Simulation summary

* AlSnSr (P6$_{3}$/mmc): MACE-MPA-0 (machine-learned potential) elastic constant C44 32.39 GPa, Poisson's ratio (Hill average) 0.232, longitudinal speed of sound in a polycrystal 4.249 km/s, transverse speed of sound in a polycrystal 2.510 km/s, elastic Debye temperature 270.4 K
* CsCl-type YZn: WC density of states within about 0.2 eV of the Fermi level 1.141 states/eV per atom, mean Fermi velocity 2.923 10⁵ m/s
* GeSi$_{2}$Sn$_{5}$ (Cm): DFT (r2SCAN) volume 29.5 Å³ per atom
* tetragonal Ta (P4$_{2}$/mnm), +0.5% biaxial strain in the (001) plane: DFT-PBE density of states within about 0.4 eV of the Fermi level 0.880 states/eV per atom, energy relative to the unstrained cell 0.807 meV/atom, mean in-plane stress, positive in tension 1.420 GPa
* LaRh2 (Fd-3m), on the lattice of YRh2: DFT-PBEsol mean distance to the nearest neighbour 2.783 Å, mean distance from the La site to its 16 nearest neighbours 3.120 Å
* KLiO$_{6}$Ta$_{2}$ (C2), +2% biaxial strain in the (010) plane, other dimensions held: DFT (LDA) (remark: doubtful) hole mass (harmonic mean over directions) 1.671 m_e
* MgCd3Zn2Te6 (P3m1), -1% biaxial strain in the (0001) plane: PBE0@PBE computed band gap 2.42 eV
* AlCoN$_{2}$Ti$_{4}$ (P-6m2): PET-OMAD-S (machine-learned potential) volume 12.0 Å³ per atom
* BiF$_{6}$K$_{2}$Na (P4/mmm): DFT-PBEsol (remark: without LO-TO splitting) top optical phonon 437 cm⁻¹
* InGa2AlO6 (R3): MACE-MPA-0 (machine-learned potential) bulk modulus 184 GPa
* HfN$_{3}$NbZr (P3m1), +1.2% biaxial strain in the (10-10) plane: DFT-PBE lattice constant c 15.80 Å, density 9.562 g/cm³, mean distance to the nearest neighbour 2.246 Å, shortest distance from N to its first shell of neighbours 2.213 Å, longest distance from N to its first shell of neighbours 2.336 Å, strain normal to the (10-10) plane -1.031 %
* Ba$_{2}$FeO$_{6}$Ta (Fm-3m): DFT-PBE computed band gap 0.28 eV
* GaInN$_{3}$Sc (Imm2): DFT-PBEsol volume 11.1 Å³ per atom
* CaO$_{2}$SZr (P4/mmm): DFT-PBE density 3.685 g/cm³, mean distance to the nearest neighbour 2.334 Å, lattice constant a 4.102 Å, lattice constant c 5.232 Å, mean distance from the Zr site to its 4 nearest neighbours 2.051 Å
* Zn6SeSTe4 (C222): PBE+D3(BJ) mean electron mass 0.10 electron masses
* BaCaTi2O6 (Amm2, orthorhombic), lattice fixed to that of BaSrTi2O6: DFT-PBE mean electron mass 0.73 electron masses
* AlInNSb (R3m), on the lattice of InGaNSb: DFT-PBE density of states within about 0.2 eV of the Fermi level 0.249 states/eV per atom, Drude plasma energy (along c) 2.064 eV, resistivity times mean free path, ρλ (mean over directions) 35.33 10⁻¹⁶ Ω m², resistivity times mean free path, ρλ (in the basal plane) 28.93 10⁻¹⁶ Ω m²
* tetragonal O$_{3}$W (P4/ncc), +3% biaxial strain in the (100) plane: DFT-PBE (remark: doubtful) mean electron mass 0.25 electron masses [measured: unstrained O3W (P21/c): electron mass = 0.9 m_e (298 K, approximate value)]
* Mg$_{3}$O$_{4}$Zn (Pm-3m), +0.5% uniaxial strain along [110]: PBE+U volume 9.8 Å³ per atom
* TiV3Co4Si4 (Pm): DFT-PBEsol shortest distance from Si to its first shell of neighbours 2.219 Å, longest distance from Si to its first shell of neighbours 2.578 Å
* As$_{2}$BeCe$_{2}$Te (P-6m2): RPBE+D3 largest spin moment on one atom 0.920 μB
* CoZn$_{13}$ (C2/m): LDA (VWN) density of states within about 0.4 eV of the Fermi level 0.241 states/eV per atom
* InBP2 (P-4m2), +2% biaxial strain in the (001) plane: hybrid DFT (HSE06) computed band gap 1.15 eV
* Sr2TiSnO6 (Fm-3m), +1% biaxial strain in the (110) plane, other dimensions held: rigid-ion Morse (force field) energy relative to the unstrained cell 3.003 meV/atom, mean in-plane stress, positive in tension 3.686 GPa
* O$_{5}$Ta$_{2}$ (I4/mmm), at 4 GPa: DFT-PBEsol change in volume -2.562 %
* CdMgSe$_{2}$ (P3m1), +0.75% biaxial strain in the (11-20) plane: DFT-PBE energy relative to the unstrained cell 0.563 meV/atom, mean in-plane stress, positive in tension 0.503 GPa
* SeTeZn$_{2}$ (P3m1), -3.6% uniaxial strain along [0001], other dimensions held: GLLB-SC computed smallest direct gap 1.283 eV [measured: unstrained ZnSe0.5Te0.5 (alloy, F-43m): band gap = 2.3 eV]
* C3Si5 (Cmm2): DFT (r2SCAN) energy of formation 0.49 eV per atom
* MoO$_{5}$V, 2D sheet, -2% uniaxial strain in its plane, at right angles to a shortest lattice vector: SevenNet-l3i5 (machine-learned potential) (remark: doubtful) energy relative to the unstrained cell -0.331 meV/atom, uniaxial stress, positive in tension 0.067 N/m
* ZrHf2Si2Ge (Cmmm), at 15 GPa: DFT (r2SCAN) volume 16.2 Å³ per atom
* InGa3Te2Se2 (P3m1), -3% biaxial strain in the (0001) plane: PBE+D3(BJ) lattice constant a 3.873 Å, lattice constant c 16.67 Å, density 5.652 g/cm³, mean distance to the nearest neighbour 2.564 Å, shortest distance from Ga to its first shell of neighbours 2.449 Å, longest distance from Ga to its first shell of neighbours 2.627 Å
* rock-salt NaF (Fm-3m), +2% uniaxial strain along [110], other dimensions held: MACE-MPA-0 (machine-learned potential) (remark: without LO-TO splitting) top optical phonon 205 cm⁻¹ [measured: unstrained NaF (Fm-3m): highest zone-centre phonon = 250.5 cm⁻¹]